First-principles data

LDA run on Hf2SnSiO8 [I-4m2] finished: volume = 12 A^3/atom
rev-vdW-DF2 run on NbW2 [Fmmm] finished: volume = 16 A^3/atom
PBE run on LaY2LuO6 [P3m1], ε_[0001] = +1.5%, uniaxial finished: volume = 14 A^3/atom
PET-OMAD-S (machine-learned potential) run on K2CdSiSe4 [I-4], +1.5% uniaxial strain along [110] finished: volume = 29 A^3/atom
r²SCAN run on rock-salt ZnO [Fm-3m] finished: volume = 10 A^3/atom; vs experimental value: ZnO (P63mc): volume = 11.90 Å³/atom (298 K, diffraction)
MACE-MPA-0 (machine-learned potential) run on HfWZr2S8 [C2/m] finished: volume = 22 A^3/atom
PBEsol run on La2CoO4 [I4/mmm] finished: volume = 13 A^3/atom; vs experimental value: La2CoO4 (Cmce): volume = 13.50 Å³/atom (diffraction)
LDA run on MoReS4 [P-6m2] finished: volume = 17 A^3/atom
EAM (force field) run on TiMoAl4 [Amm2], (010) biaxial strain, ε = -1% (remark: doubtful: it relaxed to a cell whose proportions differ from the given one's by over 8%) finished: volume = 17 A^3/atom
PET-MAD-S 1.6 (machine-learned potential) run on Cu3Au-type Pt3Cd finished: volume = 16 A^3/atom
PBE run on ScGaN2 [P4/mmm] finished: volume = 11 A^3/atom
PET-MAD-S 1.6 (machine-learned potential) run on Ba3WS6 [Fm-3m], pressure: 4.5 GPa finished: volume = 27 A^3/atom
LDA run on Mo3NbSe8 [Pmm2] finished: volume = 20 A^3/atom
PBEsol run on GeSiC2 [R3m] finished: volume = 11 A^3/atom
PBEsol run on Ge3Si11 [R3m], ε_[0001] = +1%, uniaxial finished: volume = 21 A^3/atom
PET-OMAD-S (machine-learned potential) run on In6Sb5N [P31m] finished: volume = 30 A^3/atom
PBE+U run on Eu3Sb2As2 [Fdd2] finished: volume = 31 A^3/atom
PBEsol run on La2MnSiO6 [P4/mmm] finished: volume = 11 A^3/atom
PBE run on Pt3Cd3Sn2 [Pm] finished: volume = 21 A^3/atom
PBE run on BeZn4Se5 [I-4m2] finished: volume = 22 A^3/atom
SevenNet-0 (machine-learned potential) run on RuCo3Si8 [R-3m], pressure: 6 GPa finished: volume = 13 A^3/atom
PBE run on Tb8FeAl3 [P63mc] finished: volume = 26 A^3/atom
PBEsol run on Si3As4 [P31c] finished: volume = 23 A^3/atom
vdW-DF-cx run on TiWO5 [I4mm], at 12 GPa finished: volume = 16 A^3/atom
PBEsol run on full-Heusler MnNi2Sb finished: volume = 13 A^3/atom; vs experimental value: volume = 13.50 Å³/atom (diffraction)
PBE+D3(BJ) run on WNbS2Te2 [P-6m2] finished: volume = 21 A^3/atom
PET-OMat-S (machine-learned potential) run on NbRu [P4/mmm], at 12 GPa finished: volume = 15 A^3/atom; vs experimental value: NbRu (P4/mmm) at ambient pressure: volume = 15.21 Å³/atom (diffraction)
PBEsol run on MnTiO3-I finished: volume = 11 A^3/atom; vs experimental value: volume = 10.89 Å³/atom (diffraction)
PET-MAD-S 1.6 (machine-learned potential) run on Cs2PbSnBr2Cl4 [I4/mmm] finished: volume = 37 A^3/atom
r2SCAN+D3(BJ) run on SrPbBr4 [P4/nmm], pressure: 8 GPa finished: volume = 25 A^3/atom
PET-OMAD-S (machine-learned potential) run on RhCuAl4 [I422], ε_[001] = +3.6%, uniaxial finished: volume = 15 A^3/atom
PBEsol run on K2TaNbO6 [R3m], pressure: 4 GPa finished: volume = 12 A^3/atom